* TiWS<sub>3</sub>Se [P3m1, trigonal]: r2SCAN DOS within ~0.2 eV of E<sub>F</sub> 0.262 states/eV per atom
* chalcopyrite zinc germanium arsenide: SevenNet-0 (machine-learned potential) ΔH<sub>f</sub> -0.17 eV atom⁻¹; vs observed: formation enthalpy -73.2 kJ/mol
* ScGaO3 [P63/mmc], +2.4% biaxial strain in the (11-20) plane: LDA energy difference ΔE with respect to the unstrained lattice 11.95 meV/atom, average in-plane stress (tensile positive) 7.402 GPa
* cadmium fluoride (CdF<sub>2</sub>), nanosheet, uniaxial strain of +3.2% parallel to the shortest primitive vector: PBEsol electron band mass 0.55 mₑ
* CdSbS<sub>2</sub>Br [C2/m, monoclinic], uniaxially strained by -1.5% along [100]: PBEsol (remark: without LO-TO splitting) ω<sub>max</sub>(Γ) 308 cm⁻¹
* titanium orthosilicate (TiSiO<sub>4</sub>) [P6<sub>3</sub>mc, hexagonal]: MS2 (remark: doubtful: it includes the strain energy of another functional's geometry) ΔH<sub>f</sub> -2.97 eV atom⁻¹
* NbTaK<sub>2</sub>Se<sub>6</sub> [Fm-3m, cubic], pressure: 4 GPa: WC V/N 24.9 Å3/atom
* PNb2VO10 [Pm]: WC (remark: doubtful: it includes the strain energy of another functional's geometry) ΔH<sub>f</sub> -2.26 eV atom⁻¹
* CoMnS [F-43m, cubic]: LDA magnetization M 1.33 μB per atom
* WZrSnSe<sub>6</sub> [P3m1, trigonal]: rev-vdW-DF2 a 3.673 Å, lattice parameter c 18.44 Å, volumetric mass density 6.685 g/cc, mean nearest-neighbor separation 2.652 Å, smallest first-neighbour distance of zirconium 2.672 Å, maximum distance from Zr to its first-shell neighbors 2.677 Å
* VWS₃Te [P3m1], constrained to the TaWS₃Te lattice: PBE+D3(BJ) DOS within ~0.2 eV of E<sub>F</sub> 0.394 states/eV per atom, spin polarisation of the electronic states near the Fermi level -56.19 %, maximum spin magnetic moment on a single atom 0.688 Bohr magnetons
* bcc aluminum: PBEsol V/N 16.6 Å3/atom; vs observed: Al (Fm-3m): volume 16.60 Å³/atom (diffraction)
* InAl3N4 [P3m1], at 8 GPa: HSE06 calculated E<sub>g</sub> 2.66 eV
* VNb<sub>2</sub>O<sub>6</sub> [P4<sub>2</sub>/mnm, tetragonal]: PBE+U V/N 12.1 Å3/atom
* indium niobate (InNbO<sub>4</sub>) [Cmmm, orthorhombic], +2% biaxial strain parallel to (001), zero out-of-plane strain: CHGNet 0.3.0 (machine-learned potential) energy difference ΔE with respect to the unstrained lattice 9.573 meV/atom, average in-plane stress (tensile positive) 5.448 GPa
* Ga<sub>3</sub>InTe<sub>2</sub>Se<sub>2</sub> [P3m1, trigonal]: HSE06+D3(BJ) calculated E<sub>g</sub> 0.56 eV
* Zn<sub>3</sub>SSe<sub>2</sub> [I-4m2, tetragonal]: PBE (remark: without LO-TO splitting) ω<sub>max</sub>(Γ) 294 cm⁻¹
* Si<sub>4</sub>GeSn<sub>3</sub> [Cm, monoclinic], -1.2% (001) biaxial strain: PBE a 8.317 Å, lattice parameter b 8.247 Å, lattice parameter c 6.028 Å, volumetric mass density 4.346 g/cc, mean nearest-neighbor separation 2.493 Å, smallest first-neighbour distance of germanium 2.470 Å
* Ge3Si5C5Sn3 [P3m1]: rSCAN DOS within ~0.4 eV of E<sub>F</sub> 0.145 states/eV per atom
* VN [Fm-3m]: PBE (remark: without LO-TO splitting) ω<sub>max</sub>(Γ) 361 cm⁻¹
* SrLaSn2O6 [R32]: PBE a 5.951 Å, lattice parameter c 14.34 Å, volumetric mass density 6.344 g/cc, mean nearest-neighbor separation 2.213 Å
* AlFeLa<sub>2</sub>O<sub>6</sub> [C2/m, monoclinic]: revPBE magnetization M 0.50 μB per atom
* Al<sub>2</sub>YLaO<sub>6</sub> [I-42m, tetragonal], uniaxially strained by -1.5% along [001]: r2SCAN electron band mass 0.63 mₑ
* GaFe<sub>6</sub>As [P-6m2, hexagonal], FM spin arrangement: PBEsol magnetization M 1.65 μB per atom
* IrCu<sub>5</sub>MoW [Amm2, orthorhombic]: r2SCAN V/N 13.1 Å3/atom
* CsCl-type FeTi: PBEsol average band velocity magnitude at E<sub>F</sub> 4.231 10⁵ m/s
* AlFeF<sub>5</sub> [Immm, orthorhombic], uniaxially strained by +0.75% along [010]: PBEsol a 3.581 Å, lattice parameter b 6.246 Å, lattice parameter c 7.484 Å, volumetric mass density 3.528 g/cc, mean nearest-neighbor separation 1.830 Å, smallest first-neighbour distance of iron 1.932 Å; vs observed: AlFeF5 (Immm): a = 3.557, b = 6.203, c = 7.429 Å (diffraction, on the paper's own axes)
* PtCoOSe [R3m], +0.75% uniaxial strain along [1-100]: optB88-vdW V/N 14.3 Å3/atom
* fcc cobalt: EAM (force field) bulk elastic modulus 197 GPa; vs observed: bulk modulus 187 GPa (fcc)
* Zn<sub>2</sub>MgO<sub>3</sub> [Imm2, orthorhombic], pressure: 10 GPa: r2SCAN a 3.174 Å, lattice parameter b 9.482 Å, lattice parameter c 4.437 Å, volumetric mass density 5.050 g/cc, mean nearest-neighbor separation 1.925 Å, smallest first-neighbour distance of oxygen 1.915 Å
* SiGe<sub>5</sub>N<sub>8</sub> [Pm, monoclinic]: LDA ΔH<sub>f</sub> -0.64 eV atom⁻¹
* WMoS<sub>4</sub>, nanosheet: r2SCAN electron affinity (EA) 4.03 eV